We ran hybrid DFT (HSE06) on InTaO3 (space group R-3, rhombohedral) and found that its calculated band gap is 1.34 eV. We ran hybrid DFT (HSE06) on β-lithium gallate and found that its calculated band gap is 5.09 eV. In the lab, it shows a band gap of 5.6 eV (orthorhombic). We ran r²SCAN+rVV10 on Cd5TeSe4 (space group R3m) and found that its calculated band gap is 0.38 eV. As measured, CdSe0.8Te0.2 (alloy, P63mc) has a band gap of 1.56 eV (film, optical absorption). We ran hybrid DFT (HSE06) on Ta2Pt3Se8 (space group Pbam, orthorhombic) and found that its calculated band gap is 1.11 eV. When YInSe3 (space group Cmc2_1, orthorhombic) is calculated with hybrid DFT (HSE06), the calculated band gap is 2.19 eV. When Sr2WO5 (space group Pnma, orthorhombic) is calculated with hybrid DFT (HSE06), the calculated band gap is 4.44 eV. Experiment gives Sr2WO5 (Pna21) a band gap of 4.0 eV (powder, UV-vis diffuse reflectance). We ran HSE06+D3 on InGa35Se36 (space group P3m1, trigonal) and found that its calculated band gap is 1.76 eV. We ran an optimally tuned hybrid with spin-orbit coupling on CsLaZnTe3 (space group Cmcm) and found that its calculated band gap is 2.57 eV. In experiments on CsLaZnTe3 (Cmcm), the band gap is 2.12 eV (orthorhombic, approximate). When Ba3Bi2O8 (space group R-3m, rhombohedral) is calculated with hybrid DFT (HSE06), the calculated band gap is 2.93 eV. We ran hybrid DFT (HSE06) on Sb2PSe2 (space group C2/m, monoclinic) and found that its calculated band gap is 0.39 eV. When Zn2As2O7 (zinc pyroarsenate) (space group C2/c, monoclinic) is calculated with hybrid DFT (HSE06), the calculated band gap is 4.18 eV. When Ca12Ti11Ge(BO3)24 (space group P-1, triclinic) is calculated with hybrid DFT (HSE06), the calculated band gap is 4.95 eV. When YbY15Pt16P16 (space group Fmm2, orthorhombic) is calculated with DFT (r2SCAN), the calculated band gap is 0.00 eV. When Ba24Ge7O36(PO4) (space group I-4m2, tetragonal) is calculated with r²SCANh, the calculated band gap is 0.00 eV. We ran hybrid DFT (HSE06) on Zn3WO6 (space group R3, rhombohedral) and found that its calculated band gap is 4.10 eV. We ran hybrid DFT (HSE06) on La8Sc7SbO24 (space group P1) (no spin) and found that its calculated band gap is 3.45 eV. When M-yttrium tantalate is calculated with hybrid DFT (HSE06), the calculated band gap is 5.74 eV. Experiment gives it a band gap of 5.0 eV (transmittance). When Pb4TeCl6 (space group Imm2, orthorhombic) is calculated with hybrid DFT (HSE06), the calculated band gap is 2.47 eV. When Hf2InN (space group P6_3/mmc, hexagonal) is calculated with DFT (LDA), the calculated band gap is 0.00 eV. We ran r²SCANh on Zn8GaAl15O32 (space group R-3m, rhombohedral) and found that its calculated band gap is 5.67 eV. We ran hybrid DFT (HSE06) on PbLa24Ti11O60 (space group Pm, monoclinic) and found that its calculated band gap is 4.01 eV. When Cs2GaF5 (space group P4/mmm, tetragonal) is calculated with hybrid DFT (HSE06), the calculated band gap is 7.78 eV. We ran r²SCAN+rVV10 on MgCdZn2Te4 (space group I-42m, tetragonal) and found that its calculated band gap is 1.82 eV. When Cu6GeWS8 (space group P6_3mc, hexagonal) is calculated with hybrid DFT (HSE06), the calculated band gap is 2.08 eV.